Computed values

SrHgSi [P63/mmc] / HSE06 / elastic constant C44: 30.14 GPa / Poisson's ratio (Hill average): 0.211 / longitudinal speed of sound in a polycrystal: 3.825 km/s / transverse speed of sound in a polycrystal: 2.316 km/s / elastic Debye temperature: 256.2 K
Ti2W3C2N3 [P-6m2] / MACE-MPA-0 (machine-learned potential) / elastic constant C44: 48.36 GPa / Poisson's ratio (Hill average): 0.354 / longitudinal speed of sound in a polycrystal: 6.108 km/s / transverse speed of sound in a polycrystal: 2.901 km/s / elastic Debye temperature: 450.5 K
cubic TiRuNiAl [F4̄3m] / PBEsol / elastic constant C44: 109.6 GPa / Poisson's ratio (Hill average): 0.361 / longitudinal speed of sound in a polycrystal: 6.192 km/s / transverse speed of sound in a polycrystal: 2.890 km/s / elastic Debye temperature: 411.3 K
rhombohedral MoCuAl₄ [R3̄m] / PET-MAD-S 1.6 (machine-learned potential) / elastic constant C44: 85.59 GPa / Poisson's ratio (Hill average): 0.383 / longitudinal speed of sound in a polycrystal: 5.587 km/s / transverse speed of sound in a polycrystal: 2.429 km/s / elastic Debye temperature: 318.9 K
cubic TiRhAs [F4̄3m] / PBEsol / elastic constant C44: 76.00 GPa / Poisson's ratio (Hill average): 0.345 / longitudinal speed of sound in a polycrystal: 5.775 km/s / transverse speed of sound in a polycrystal: 2.810 km/s / elastic Debye temperature: 369.5 K
WC-type NbN, at a pressure of 7.5 GPa / PET-OMAD-S (machine-learned potential) / elastic constant C44: 201.6 GPa / Poisson's ratio (Hill average): 0.248 / longitudinal speed of sound in a polycrystal: 8.368 km/s / transverse speed of sound in a polycrystal: 4.847 km/s / elastic Debye temperature: 733.5 K; vs expt.: NbN (hexagonal epsilon-NbN, P63/mmc) at ambient pressure: Poisson's ratio = 0.272 (ceramic, 300 K, ultrasonic interferometry), longitudinal speed of sound = 8.77 km/s (ceramic, 300 K, ultrasonic interferometry), transverse speed of sound = 4.91 km/s (ceramic, 300 K, ultrasonic interferometry), Debye temperature = 738 K (ceramic, 300 K, from elastic constants, ultrasonic interferometry)
hexagonal Zr₂HfN [P6₃/mmc] / PET-OMAD-S (machine-learned potential) / elastic constant C44: 40.10 GPa / Poisson's ratio (Hill average): 0.298 / longitudinal speed of sound in a polycrystal: 4.710 km/s / transverse speed of sound in a polycrystal: 2.526 km/s / elastic Debye temperature: 324.1 K
Ni5Pd [R32] / EAM (force field) / elastic constant C44: 47.30 GPa / Poisson's ratio (Hill average): 0.325 / longitudinal speed of sound in a polycrystal: 5.037 km/s / transverse speed of sound in a polycrystal: 2.566 km/s / elastic Debye temperature: 376.6 K
Li3Ag2HgAt6 [P31m] / PET-MAD-S 1.6 (machine-learned potential) / elastic constant C44: 2.24 GPa / Poisson's ratio (Hill average): 0.457 / longitudinal speed of sound in a polycrystal: 1.833 km/s / transverse speed of sound in a polycrystal: 0.517 km/s / elastic Debye temperature: 51.75 K
Ca3GeO5 [P-43m] / PBEsol / elastic constant C44: 45.16 GPa / Poisson's ratio (Hill average): 0.363 / longitudinal speed of sound in a polycrystal: 6.368 km/s / transverse speed of sound in a polycrystal: 2.956 km/s / elastic Debye temperature: 409.6 K
tetragonal AlNbO₄ [I4̄m2], input structure in space group I4̄m2 / MACE-MPA-0 (machine-learned potential) / elastic constant C44: 54.08 GPa / Poisson's ratio (Hill average): 0.341 / longitudinal speed of sound in a polycrystal: 7.462 km/s / transverse speed of sound in a polycrystal: 3.662 km/s / elastic Debye temperature: 535.2 K
trigonal ScGa₅N₆ [P3m1] / PET-MAD-S 1.6 (machine-learned potential) / elastic constant C44: 57.64 GPa / Poisson's ratio (Hill average): 0.298 / longitudinal speed of sound in a polycrystal: 7.172 km/s / transverse speed of sound in a polycrystal: 3.848 km/s / elastic Debye temperature: 560.8 K
rhombohedral BaIrF₆ [R3̄m] / SevenNet-0 (machine-learned potential) / elastic constant C44: 13.44 GPa / Poisson's ratio (Hill average): 0.382 / longitudinal speed of sound in a polycrystal: 3.254 km/s / transverse speed of sound in a polycrystal: 1.423 km/s / elastic Debye temperature: 191.6 K
In3Al2P2Sb3 [R3m] / LDA / elastic constant C44: 25.79 GPa / Poisson's ratio (Hill average): 0.287 / Vickers hardness (empirical estimate): 4.347 GPa / longitudinal speed of sound in a polycrystal: 4.432 km/s / transverse speed of sound in a polycrystal: 2.421 km/s / elastic Debye temperature: 265.0 K
tetragonal Y₂VPO₈ [I4̄m2] / PET-OMAD-S (machine-learned potential) / elastic constant C44: 52.04 GPa / Poisson's ratio (Hill average): 0.320 / longitudinal speed of sound in a polycrystal: 6.954 km/s / transverse speed of sound in a polycrystal: 3.580 km/s / elastic Debye temperature: 513.8 K
trigonal GaB₂P₃ [P3m1] / SevenNet-0 (machine-learned potential) / elastic constant C44: 43.51 GPa / Poisson's ratio (Hill average): 0.326 / Vickers hardness (empirical estimate): 7.075 GPa / longitudinal speed of sound in a polycrystal: 7.101 km/s / transverse speed of sound in a polycrystal: 3.605 km/s / elastic Debye temperature: 497.4 K
rhombohedral ordered HgSe₀.₂Te₀.₈ [R3m] / Stillinger-Weber (force field) / elastic constant C44: 13.57 GPa / Poisson's ratio (Hill average): 0.346 / longitudinal speed of sound in a polycrystal: 2.807 km/s / transverse speed of sound in a polycrystal: 1.361 km/s / elastic Debye temperature: 142.7 K
rhombohedral ScBiS₃ [R3c] / PET-OMAD-S (machine-learned potential) / elastic constant C44: 31.72 GPa / Poisson's ratio (Hill average): 0.329 / longitudinal speed of sound in a polycrystal: 4.428 km/s / transverse speed of sound in a polycrystal: 2.238 km/s / elastic Debye temperature: 261.2 K
Mg2HgZn2O5 [R3m] / MACE-MPA-0 (machine-learned potential) / elastic constant C44: 24.86 GPa / Poisson's ratio (Hill average): 0.355 / longitudinal speed of sound in a polycrystal: 5.101 km/s / transverse speed of sound in a polycrystal: 2.415 km/s / elastic Debye temperature: 341.3 K
tetragonal PtGeSi [P4/nmm] / SevenNet-0 (machine-learned potential) / elastic constant C44: 20.21 GPa / Poisson's ratio (Hill average): 0.416 / longitudinal speed of sound in a polycrystal: 3.953 km/s / transverse speed of sound in a polycrystal: 1.496 km/s / elastic Debye temperature: 194.9 K
trigonal In₃Ga₃As₄P₂ [P3m1] / PET-MAD-S 1.6 (machine-learned potential) / elastic constant C44: 29.66 GPa / Poisson's ratio (Hill average): 0.271 / Vickers hardness (empirical estimate): 5.045 GPa / longitudinal speed of sound in a polycrystal: 4.556 km/s / transverse speed of sound in a polycrystal: 2.554 km/s / elastic Debye temperature: 290.5 K
tetragonal RhCu₂Al [P4/mmm] / MACE-MPA-0 (machine-learned potential) / elastic constant C44: 102.2 GPa / Poisson's ratio (Hill average): 0.353 / longitudinal speed of sound in a polycrystal: 5.481 km/s / transverse speed of sound in a polycrystal: 2.615 km/s / elastic Debye temperature: 372.9 K
tetragonal Mg₄NbS₅ [I4/m] / MACE-MPA-0 (machine-learned potential) / elastic constant C44: 32.16 GPa / highest zone-centre vibration of the computed cell: 295.9 cm⁻¹ / Poisson's ratio (Hill average): 0.302 / longitudinal speed of sound in a polycrystal: 6.364 km/s / transverse speed of sound in a polycrystal: 3.390 km/s / elastic Debye temperature: 433.9 K
RbY2TlTe4 [P-6m2] / PET-OMat-S (machine-learned potential) / elastic constant C44: 16.65 GPa / Poisson's ratio (Hill average): 0.256 / longitudinal speed of sound in a polycrystal: 3.010 km/s / transverse speed of sound in a polycrystal: 1.723 km/s / elastic Debye temperature: 171.6 K
hexagonal AgCN [P6mm] / sX-LDA / elastic constant C44: -2.69 GPa
tetragonal ordered Ti₀.₅Hf₀.₅Ir [P4/mmm] / SevenNet-l3i5 (machine-learned potential) / elastic constant C44: 14.12 GPa / Poisson's ratio (Hill average): 0.463 / longitudinal speed of sound in a polycrystal: 3.612 km/s / transverse speed of sound in a polycrystal: 0.954 km/s / elastic Debye temperature: 127.5 K
Sr2AsCl [R-3m] / PET-OMat-S (machine-learned potential) / elastic constant C44: 15.01 GPa / Poisson's ratio (Hill average): 0.236 / longitudinal speed of sound in a polycrystal: 3.674 km/s / transverse speed of sound in a polycrystal: 2.160 km/s / elastic Debye temperature: 224.4 K
hexagonal TiCu₂ [P6/mmm] / EAM (force field) / elastic constant C44: 24.57 GPa / Poisson's ratio (Hill average): 0.316 / longitudinal speed of sound in a polycrystal: 4.831 km/s / transverse speed of sound in a polycrystal: 2.505 km/s / elastic Debye temperature: 346.1 K
rhombohedral CuGeAsSe [R3m] / PET-MAD-S 1.6 (machine-learned potential) / elastic constant C44: 29.03 GPa / Poisson's ratio (Hill average): 0.298 / longitudinal speed of sound in a polycrystal: 4.414 km/s / transverse speed of sound in a polycrystal: 2.367 km/s / elastic Debye temperature: 281.3 K
NiAs-type IrSb / PET-OMAD-S (machine-learned potential) / elastic constant C44: 73.25 GPa / Poisson's ratio (Hill average): 0.331 / longitudinal speed of sound in a polycrystal: 4.353 km/s / transverse speed of sound in a polycrystal: 2.187 km/s / elastic Debye temperature: 272.1 K
trigonal Zr₅MoN₆ [P3̄m1] / PET-OMAD-S (machine-learned potential) / elastic constant C44: 177.1 GPa / Poisson's ratio (Hill average): 0.311 / longitudinal speed of sound in a polycrystal: 7.228 km/s / transverse speed of sound in a polycrystal: 3.783 km/s / elastic Debye temperature: 559.4 K
HgBeZn2S4 [R3m] / PET-OMat-S (machine-learned potential) / elastic constant C44: 26.33 GPa / Poisson's ratio (Hill average): 0.311 / longitudinal speed of sound in a polycrystal: 4.651 km/s / transverse speed of sound in a polycrystal: 2.437 km/s / elastic Debye temperature: 297.9 K